DFT results

PBE+D4 predicts that SrNa4Se2F2 (No. 123) has an enthalpy of formation of -1.72 eV/atom.
PBE+D3(BJ) predicts that BiSb3STe2Se3 (Cm) (remark: doubtful: the gap is so narrow that the bands may be crossed or inverted) has a calculated minimum direct band gap of 0.378 eV.
AM05 predicts that GaB5P3As3 (No. 156) (+1.5% uniaxial strain along [0001], other dimensions held) has a N(E) within ~0.4 eV of EF of 0.169 states/eV per atom.
MACE-MPA-0 (machine-learned potential) predicts that TaBiO4 (No. 65) has a cell volume per atom of 14.6 Å³ per atom. In experiments on TaBiO4 (Pnna), the volume is 13.72 Å³/atom (diffraction).
r2SCAN0 gives InS (No. 12) (+1% biaxial strain in the (001) plane) a calculated minimum direct band gap of 2.831 eV. Measurements on unstrained InS (orthorhombic, Pnnm) find a smallest direct gap of 2.58 eV (single crystal, 10 K, optical absorption).
PET-OMat-S (machine-learned potential) predicts that rutile SnO2 (P42/mnm) has a cell volume per atom of 12.6 Å³ per atom. Experimentally, it has a volume of 11.92 Å³/atom (diffraction).
r2SCAN meta-GGA predicts that NbCu3Se2S2 (No. 35) has a longest Se–X distance (X = first-shell neighbor) of 2.481 Å.
GW (G0W0 from PBEsol) predicts that AlScN2 (No. 123) (-1.6% biaxial strain in the (110) plane) has a calculated VBM–CBM gap of 1.71 eV.
SevenNet-0+D3(BJ) (machine-learned potential) predicts that LuGaO3 (No. 12) has a cell volume per atom of 12.9 Å³ per atom.
GFN1-xTB (tight binding) predicts that Si7C (P-43m) has a N(E) within ~0.2 eV of EF of 0.145 states/eV per atom.
PW91 gives GaInPAs (No. 156) (remark: without LO-TO splitting) a highest-frequency Γ mode without LO–TO splitting of 309 1/cm.
PBE+rVV10L predicts that a two-dimensional crystal of Ti2Cl3Br3 (+0.5% biaxial strain in its plane) has a largest atomic spin magnetic moment of 0.829 μB.
DFT (PBEsol) gives B1 LiCl (+1.6% uniaxial strain along [001], other dimensions held) a static relative permittivity of 12.4. Experiment gives unstrained LiCl (Fm-3m) a static permittivity of 11.05 (298 K, at 2 MHz).
DFT (PBEsol) gives In2Te5 (I4/m) a polycrystalline shear modulus in the Voigt-Reuss-Hill approximation of 15.28 GPa, a Young's modulus E in the Hill approximation of 36.45 GPa, an elastic stiffness coefficient c11 of 42.58 GPa, an elastic stiffness coefficient c12 of 3.73 GPa and an elastic stiffness coefficient c13 of 8.41 GPa.
DFT (PBEsol) gives wurtzite AlP (remark: without LO-TO splitting) a highest-frequency Γ mode without LO–TO splitting of 433 1/cm.
DFT-LDA predicts that Pt3CoAl4 (R3) has a N(E) within ~0.2 eV of EF of 0.583 states/eV per atom.